Calculated properties

* cesium aluminum chloride (CsAlCl4) (I4/mcm, #140): r2SCAN+rVV10 volume 34 Å³/atom; vs experimental value: CsAlCl4 (Pnma): volume = 32.35 Å³/atom (diffraction)
* LaThPN4 (P21/m, #11): HSE06 hybrid DFT computed band gap 3.3 eV
* Fe3CoSi4 (R3, #146): DFT (PBE) largest atomic moment 0.81 μB, magnetisation 0.34 T, size of the spin polarisation at Fermi level 25 %, lead of parallel spins over the best other order 12 meV per magnetic atom
* TlCu2PdO4 (I4/mmm): HSE06+D3 net moment 0.0 μB/atom
* NbSiBr8 (P-1, #2), no spin: r2SCAN+rVV10 energy of formation -0.9 eV/atom
* LiScIr2 (Fm-3m, #225): DFT (PBE) energy of formation -0.5 eV/atom
* NaBiHf2O6 (C2/m): r2SCAN meta-GGA energy of formation -2.9 eV/atom
* NaCuCr2Se4 (R3m, #160): r2SCAN+rVV10 (remark: the magnetic order is undecided) largest atomic moment 2.96 μB, magnetisation 0.00 T, lead of parallel spins over the best other order -1 meV per magnetic atom